DFT results

1. ZnHfWO6 (P-421m): r2SCANh net magnetization 0.00 μ_B/atom
2. La2CoSnO6 (P21/c): r2SCAN+U+rVV10 computed VBM–CBM gap 2.71 eV
3. orthorhombic Ni2YC2 (Pmc21, No. 26): DFT (r2SCAN) formation enthalpy -0.09 eV/atom
4. monoclinic Cu2VTiSi2 (P21/m, No. 11): a learned potential, on a structure that the potential relaxed and DFT didn't MLIP-relaxed volume (no DFT relaxation) 13.13 A^3/atom, formation energy from a machine-learning potential on its own relaxed structure without DFT relaxation -0.388 eV/atom, MLP-predicted formation energy with respect to competing phases for a structure relaxed by the MLP only, without DFT 51 meV/atom
5. orthorhombic Sn2Sr5Ge (Pbcm, No. 57): DFT (r2SCAN) computed VBM–CBM gap 0.00 eV
6. orthorhombic Ir3O5 (Pmn21, No. 31): DFT (r2SCAN) formation enthalpy -0.71 eV/atom
7. trigonal Mn5TeCl9 (P-3m1, No. 164): r2SCAN+rVV10 shear modulus 12 GPa, elastic modulus (E) 32 GPa
8. triclinic Ti2BiO5 (P-1, No. 2): PET-MAD, harmonic, on a structure that the potential relaxed and DFT didn't lowest zone-center optical phonon frequency (MLIP, imaginary shown as negative) 10 cm⁻¹, MLIP highest zone-center phonon frequency without the non-analytical correction 758 cm⁻¹, MLIP-predicted frequency of the softest cell-doubling mode (negative for an unstable mode) -72 cm⁻¹, most negative phonon frequency (MLIP, 0 if no imaginary modes) -72 cm⁻¹, highest phonon frequency from a machine-learned interatomic potential 823 cm⁻¹
9. triclinic SiS3 (P1, No. 1), nonmagnetic calculation: r2SCAN+rVV10 computed VBM–CBM gap 3.02 eV
10. Na4WO5 (C2/m): DFT (r2SCAN) shear modulus 46 GPa, elastic modulus (E) 114 GPa
11. orthorhombic Ni4Co3 (Immm, No. 71): r2SCAN+DMFT at 600 K with a fixed double counting magnetic-ion PDOS normalized to the total DOS at the poorer DMFT gap edge (0 when the gap is absent or determined by a wide band) 0.00 %
12. CdInSbTe (R3m): hybrid DFT (HSE06) computed VBM–CBM gap 0.82 eV
13. rhombohedral C2N2Cl2 (R-3m, No. 166): HSE06+D3 volume 20.4 A^3/atom; vs observed: C2N2Cl2 (Pmmn): volume = 21.63 Å³/atom (diffraction)
14. trigonal CaLi4TeI4 (P3m1, No. 156): DFT (r2SCAN) K0 19 GPa
15. trigonal Sc2MnCoO6 (P31m, No. 157): r2SCAN+U shear modulus 80 GPa, elastic modulus (E) 210 GPa
16. PtGaSi2 (R-3m): DFT (r2SCAN) volume 17.8 A^3/atom
17. tetragonal CrTiGe (P4/nmm, No. 129): DFT (r2SCAN) shear modulus 68 GPa, elastic modulus (E) 172 GPa
18. cubic Mn3NiLi2O8 (P4332, No. 212): r2SCAN+U computed electronic band gap of the fully Li-deintercalated structure 1.83 eV
19. NaCuMnGeO4 (I-4): r2SCAN+U formation enthalpy -1.69 eV/atom
20. orthorhombic Na2Se2O7(110) (Fdd2, No. 43): DFT (r2SCAN) surface formation energy 0.30 J/m²
21. orthorhombic GaBa2K2Ge2 (Pmmn, No. 59): DFT (r2SCAN) volume 40.6 A^3/atom
22. Mg5VO6 (C2/m): DFT (r2SCAN) ρ 3.94 g cm⁻³, ΔE vs. competing phases 21 meV/atom, cohesive energy of the solid 5.36 eV/atom
23. orthorhombic Ta5LaN4 (Pca21, No. 29): DFT (r2SCAN) ρ 12.51 g cm⁻³, ΔE vs. competing phases 103 meV/atom, cohesive energy of the solid 7.41 eV/atom, N(EF) 0.35 per eV per atom
24. monoclinic Mn12As3PTe6 (Cm, No. 8): r2SCAN+rVV10 formation enthalpy -0.50 eV/atom